First-principles data

[HSEsol] tetragonal Cu₃VO₄ (#121): computed smallest valence-to-conduction band gap at the same k-point = 1.937 eV [experimental value: optical gap = 1.17 eV (roughly, at an unstated temperature, by diffuse reflectance, on a powder)]
[HSE] cubic Sr₂CaMoO₆ (#225), at 8 GPa: computed smallest valence-to-conduction band gap at the same k-point = 3.597 eV [experimental value: Sr2CaMoO6 (P21/c) at ambient pressure: optical gap = 2.7 eV (at room temperature, from the onset of optical absorption)]